Calculated properties

monoclinic CuFeCa<sub>2</sub>O<sub>4</sub> in C2/m, #12, under an applied pressure of 4.5 GPa; HSE06 (remark: doubtful); net spin moment: 0.00 μB/atom
CsCl-type BiU; r2SCAN; E<sub>f</sub>: -0.28 eV per atom; vs experiment: BiU (Fm-3m): formation enthalpy -117.2 kJ/mol (298.15 K, National Bureau of Standards selected thermochemical value)
Pt3Sn in Fm-3m; HSE06 (remark: doubtful: it includes the strain energy of another functional's geometry); E<sub>f</sub>: -0.40 eV per atom; vs experiment: Pt3Sn (phase not stated): formation enthalpy -200 kJ/mol, or -0.52 eV/atom
C30H36Br2N2O4 in P-1, at 1 GPa; HISS; electron band mass: 2.72 m_e
trigonal TaZrSTe<sub>3</sub> in P3m1, #156, (0001) in-plane biaxial strain of -1.5%; HSE06+D3(BJ) (remark: doubtful); E(ε) − E(0): 4.781 meV per atom
monoclinic Sn<sub>4</sub>Ge<sub>2</sub>Se<sub>3</sub>Te<sub>3</sub> in P2/m, #10, (001) in-plane biaxial strain of -1%; r2SCAN; maximum first-shell Sn–neighbour separation r<sub>max</sub>: 3.164 Å; strain along the (001) plane normal: 0.925 %
AsCl5 in C2/m, at 1.5 GPa; HSE06+D3 (remark: doubtful); hole effective mass (harmonic mean over directions): 1.461 m_e
rhombohedral GaZnNi<sub>2</sub>Y<sub>4</sub> in R-3m, #166; PET-OMat-S (machine-learned potential); C<sub>44</sub>: 25.57 GPa; Poisson's ratio (Voigt–Reuss–Hill average): 0.341; longitudinal wave speed c<sub>L</sub> in a polycrystal: 4.182 km s⁻¹; polycrystalline shear wave velocity: 2.054 km s⁻¹; Debye temperature from elastic constants: 248.6 K